{"compound": "BaAuSi", "space_group": "P-6m2", "method": "WC", "mean atomic volume [Å^3/atom]": 26.5}
{"compound": "Fe4Ti2SiGe", "space_group": "P4/mmm", "system": "3 + 3 superlattice", "method": "PET-OMat-S+D3(BJ) (machine-learned potential)", "E_form [eV per atom]": -0.69}
{"compound": "TiRu2", "space_group": "Cmmm", "method": "PBEsol", "D_calc [g/cm3]": 9.852, "mean nearest-neighbour distance [Å]": 2.624, "length of lattice vector a [Å]": 3.872, "b lattice parameter [Å]": 11.84, "unit-cell edge length c [Å]": 3.678, "mean nearest-neighbour (NN) distance of ruthenium for a coordination number of 12 [Å]": 2.702}
{"compound": "W2Co5Ir5", "space_group": "Pmma", "system": "m/n superlattice, m = 2, n = 2", "method": "SevenNet-0 (machine-learned potential)", "bulk modulus B [GPa]": 255}
{"compound": "manganese monoboride", "space_group": "I41/amd", "method": "PBEsol+DMFT", "largest screened d-shell local moment in the paramagnetic phase [μB]": 1.099, "max. instantaneous d moment [μB]": 2.149, "quasiparticle mass renormalisation": 2.586}
{"compound": "Nb2CoIrSi2", "space_group": "P-4m2", "system": "1 + 1 superlattice", "method": "PBEsol", "E_form [eV per atom]": -0.70}
{"compound": "NbCoSi", "space_group": "F-43m", "method": "PET-OMat-S (machine-learned potential)", "G_VRH [GPa]": 95.86, "E_VRH [GPa]": 248.7, "C11 [GPa]": 341.8, "C12 [GPa]": 135.4, "C44 [GPa]": 91.26, "ν_VRH": 0.297}
{"compound": "HfZrTiAlN", "space_group": "Pmma", "system": "m/n superlattice, m = 2, n = 2", "method": "r²SCAN", "E_form [eV per atom]": -1.07}
{"compound": "CoPt2NiAl4", "space_group": "Pmmm", "method": "MACE-MPA-0 (machine-learned potential)", "remark": "doubtful: it relaxed to a cell whose proportions differ from the given one's by over 8%", "bulk modulus B [GPa]": 193}
{"compound": "wurtzite cadmium telluride", "method": "HSE06", "mean atomic volume [Å^3/atom]": 35.3, "measured": "CdTe (F-43m): volume = 34.01 Å³/atom (diffraction)"}
{"compound": "BaPtGaGe2", "space_group": "I4mm", "method": "HSE06", "calculated bandgap energy [eV]": 0.00}
{"compound": "LiMgYAg", "space_group": "Pmm2", "system": "4 + 4 superlattice", "method": "PET-OMAD-S (machine-learned potential)", "mean atomic volume [Å^3/atom]": 21.0}